Calculated properties

Compound & Symmetry & Case & Functional & Remark & Result & measured \\
\hline
IIn & Cmcm, No. 63 & - & DFT (PBEsol) & - & calculated band gap E$_g$ 0.88 eV & - \\
chalcopyrite AgFeSe$_2$ & - & - & r2SCAN meta-GGA & - & formation energy -0.32 eV atom⁻¹ & - \\
iseite (Mn$_2$Mo$_3$O$_8$) & - & - & MS2 & - & atomic volume 11.3 Å³/atom & volume 11.50 Å³/atom (diffraction) \\
B$_{12}$Ga$_3$IK$_3$S$_{12}$Sm & P6$_3$22, No. 182 & geometry: r2SCAN & r2SCAN0 & 4f levels left out & calculated smallest direct gap 4.34 eV & optical gap 2.35 eV (diffuse reflectance) \\
cotunnite-type BaH$_2$ & - & - & r2SCAN+D4 & - & calculated smallest direct gap 3.83 eV & - \\
Pd2MnSn & Fm-3m & - & AM05 & - & m$_{spin}$(Mn) 3.84 Bohr magnetons & ordered moment 4.23 μB (for Mn, magnetic and neutron diffraction study) \\
Heusler Co$_2$FeGe & Fm-3m, No. 225 & - & BEEF-vdW & - & cell parameter a 5.771 Å & a = 5.738 Å (298 K) \\
antifluorite Na$_2$Se & - & - & DFT (PBE) & - & cell parameter a 6.852 Å & a = 6.81 Å (fluorite, X-ray diffraction) \\
CeRh$_3$ & Pm-3m, No. 221 & - & AM05 & - & formation energy -0.58 eV atom⁻¹ & - \\
stannite Cu$_2$GeSe$_4$Zn & - & - & HSEsol & - & calculated smallest direct gap 0.90 eV & Cu2GeSe4Zn (I-4): band gap 1.38 eV (powder, diffuse reflectance) \\
B$_3$NaO$_5$ & P2$_1$/c, No. 14 & - & PBE+D3 & - & cell parameter a 8.971 Å; lattice constant b 11.114 Å; c-axis length 12.156 Å; unit-cell angle β 90.12 ° & - \\
tetragonal BiIO & - & - & r2SCAN+D4 & - & cell parameter a 3.994 Å; c-axis length 9.357 Å & a = 3.984, c = 9.128 Å (tetragonal) \\
1T-S$_2$Zr & P-3m1, No. 164 & - & r2SCAN+D4 & the highest polar mode's & TO phonon frequency at Γ 328 1/cm & - \\
Ir & - & - & r2SCAN meta-GGA & - & elastic tensor component C$_{33}$ 635 GPa; elastic tensor component C$_{44}$ 277 GPa; elastic tensor component C$_{66}$ 277 GPa & C44 270 GPa (0 K) \\
O$_4$Pb$_3$ & P4$_2$/mbc, No. 135 & geometry: r2SCAN & G0W0 and the Wannier-Mott model, for the lowest exciton, which may be dark or indirect & with the binding by the Wannier–Mott model & calculated optical gap 2.36 eV & band gap 2.1 eV (n-type) \\
cubic KO$_3$Ta & - & - & r2SCAN+D4 & - & atomic volume 12.7 Å³/atom & volume 12.69 Å³/atom (298 K, diffraction) \\
malayaite (CaO$_5$SiSn) & - & - & DFT (PBEsol) & - & ε$_∞$ 3.50 & - \\
CaB$_3$O$_3$(OH)$_5$·4H$_2$O & P2$_1$/c, No. 14 & - & B3LYP & - & formation energy -1.63 eV atom⁻¹ & - \\
Zn$_4$Si$_2$O$_7$(OH)$_2$·H$_2$O & Imm2, No. 44 & - & RPBE & - & modulus of elasticity in shear (isotropic) 25.3 GPa; isotropic modulus of elasticity E 68.0 GPa; isotropic Poisson's ratio 0.342; elastic tensor component C$_{11}$ 99.8 GPa; elastic tensor component C$_{12}$ 69.4 GPa; elastic tensor component C$_{13}$ 44.3 GPa & shear modulus 26.5 GPa (hemimorphite, single crystal, 298 K, Hashin-Shtrikman average from single-crystal moduli, Brillouin spectroscopy), Poisson's ratio 0.345 (single crystal, Brillouin scattering) \\
chalcopyrite As$_2$SnZn & - & based on the r²SCAN-rVV10 crystal structure & mTASK & - & calculated smallest direct gap 0.84 eV & band gap 0.73 eV (chalcopyrite, 300 K) \\
β-Ga$_2$O$_3$ & C2/m, No. 12 & - & vdW-DF-cx & - & elastic tensor component C$_{33}$ 319 GPa; elastic tensor component C$_{44}$ 52.0 GPa; elastic tensor component C$_{66}$ 90.3 GPa & - \\
spinel Cr$_2$HgS$_4$ & - & - & rVV10 & - & atomic volume 20.0 Å³/atom & - \\
CaF2-type CoSi$_2$ & - & - & B3LYP & - & Debye characteristic temperature 498 K & Debye temperature 510 K \\
full-Heusler GeRu$_2$V & - & - & rVV10 & - & cell parameter a 6.069 Å & - \\